Calculated properties

According to PET-OMAD-S (machine-learned potential), ordered SnS₀.₂Te₀.₈ (I4/mmm, no. 139) (-0.5% biaxial strain in the (001) plane) has a volume of 29 Å³ per atom.
At the DFT-PBE level, VO₂(R) shows a volume of 10 Å³ per atom. Experimentally, VO2 (P42/mnm) has a volume of 9.77 Å³/atom (diffraction).
According to DFT-PBE, SnZnLi₃ (R3m, no. 160) (+1.2% uniaxial strain along [0001]) has a volume of 17 Å³ per atom.
According to EAM (force field), AlCuAgPt (Pmmm, no. 47) (remark: doubtful: it relaxed to a cell whose proportions differ from the given one's by over 8%) has a volume of 15 Å³ per atom.
According to SevenNet-l3i5+D3(BJ) (machine-learned potential), ordered Hf₀.₅Zr₀.₅O₂ (Cmmm, no. 65) has a volume of 13 Å³ per atom.
At the DFT-PBEsol level, Pb₅Ge₁₁ (P3m1, no. 156) shows a volume of 28 Å³ per atom.
At the DFT (LDA) level, Sr2ZrSnO6 (I4/m) (+1.6% uniaxial strain along [001]) shows a volume of 13 Å³ per atom.
According to MACE-MPA-0 (machine-learned potential), B₂AlSb₃ (Imm2, no. 44) has a volume of 22 Å³ per atom.